{"formula": "Al3PAsSb", "sg": "C222", "xc": "HSE", "theoretical band gap [eV]": 1.52}
{"formula": "SrCaAgAs", "sg": "F-43m", "case": "on the lattice of SrCaAgSb", "xc": "r2SCAN0", "theoretical smallest direct gap [eV]": 0.772}
{"formula": "TeO2", "sg": "Fdd2", "xc": "HSE", "theoretical smallest direct gap [eV]": 5.271, "experimental value": "TeO2 (alpha-TeO2 (paratellurite), P41212): smallest direct gap = 3.79 eV (powder, diffuse reflectance spectroscopy)"}
{"formula": "Nb2RuNiSn2", "sg": "I-42d", "xc": "r²SCAN", "theoretical band gap [eV]": 0.36}
{"formula": "Zn2GaPN4", "sg": "I-4", "case": "(001) in-plane biaxial strain of +2%", "xc": "optPBE-vdW", "volume [Å³/atom]": 11.2}
{"formula": "Zr2N2Se", "sg": "P6_3/mmc", "case": "under an applied pressure of 12 GPa", "xc": "SevenNet-0 (machine-learned potential)", "remark": "without LO-TO splitting", "highest zone-center phonon [cm-1]": 525}
{"formula": "Zn5Se4Te", "sg": "I-4m2", "case": "-1% biaxial strain in the (100) plane", "xc": "r²SCAN", "volume [Å³/atom]": 23.5}
{"formula": "Rh3In2S2 shandite", "xc": "GGA-PBEsol", "resistivity from phonons at 300 K (in the basal plane) [μΩ cm]": 64.82, "resistivity from phonons at 300 K (along c) [μΩ cm]": 54.00, "electron-phonon coupling constant λ": 0.458, "electrons' mean free path at 300 K [nm]": 3.554}
{"formula": "PtTe5", "sg": "P2/m", "case": "+1.12% shear strain between [010] and [100]", "xc": "GGA-PBEsol", "lowest optical phonon at the zone centre (negative if imaginary) [cm⁻¹]": 54.45}
{"formula": "YMn2SiP", "sg": "I4mm", "xc": "PBEsol+DMFT", "theoretical band gap [eV]": 0.00}
{"formula": "ordered ZrSe1.5Te0.5", "sg": "P3m1", "xc": "vdW-DF-cx", "density of states within about 0.2 eV of the Fermi level [states/eV per atom]": 0.222}
{"formula": "CaSnTe2", "sg": "P4/mmm", "xc": "WC", "electron effective mass [m_e]": 0.09}
{"formula": "Hf2ZrGa3Al6", "sg": "Fmmm", "case": "(001) in-plane biaxial strain of +1.6%", "xc": "PET-MAD-S 1.6 (machine-learned potential)", "volume [Å³/atom]": 17.7}
{"formula": "ordered In0.5Al0.5P0.5As0.5", "sg": "Cm", "xc": "GW (G₀W₀@r2SCAN)", "theoretical smallest direct gap [eV]": 1.982}
{"formula": "ordered Cd0.5Mg0.5Se0.25Te0.75", "sg": "P3m1", "case": "[1-100]–[11-20] shear strain: +1.5%", "xc": "r²SCAN", "remark": "without LO-TO splitting", "highest zone-center phonon [cm-1]": 274}
{"formula": "ordered Sn0.125Ge0.125Si0.75", "sg": "R3m", "xc": "LAK", "remark": "doubtful: it includes the strain energy of another functional's geometry", "formation energy [eV/atom]": 0.11}
{"formula": "ScCu2YO4", "sg": "P-3m1", "xc": "r²SCAN", "electron effective mass [m_e]": 0.94}
{"formula": "SnTe", "sg": "Cmcm", "xc": "rev-vdW-DF2", "remark": "doubtful: it relaxed to a cell whose proportions differ from the given one's by over 8%", "volume [Å³/atom]": 37.6, "experimental value": "SnTe (Fm-3m): volume = 31.45 Å³/atom (diffraction)"}
{"formula": "BeCd2Te3", "sg": "Cc", "xc": "r²SCAN", "mean electronic relative permittivity": 7.445, "long-wavelength refractive index (mean over directions)": 2.729}
{"formula": "Cu2ZnI3Cl", "sg": "Cm", "xc": "DFT-LDA", "bulk modulus [GPa]": 32}
{"formula": "hexagonal TaB2", "case": "(10-10) in-plane biaxial strain of -1.2%", "xc": "r²SCAN", "density of states within about 0.2 eV of the Fermi level [states/eV per atom]": 0.323, "mean Fermi velocity [10⁵ m/s]": 9.069, "energy relative to the unstrained cell [meV/atom]": 5.486, "mean in-plane stress, positive in tension [GPa]": -8.333}
{"formula": "Hf3As4", "sg": "I-43d", "xc": "r2SCAN+SOC", "formation energy [eV/atom]": -0.90}
{"formula": "SnGe3S4", "sg": "Pm", "case": "-1.2% biaxial strain in the (001) plane", "xc": "rVV10", "lowest optical phonon at the zone centre (negative if imaginary) [cm⁻¹]": 39.76}
{"formula": "GaAl2As2Sb", "sg": "I-4m2", "case": "uniaxially strained by +2.25% along [100]", "xc": "GGA-PBEsol", "energy relative to the unstrained cell [meV/atom]": 3.524, "uniaxial stress, positive in tension [GPa]": 2.022}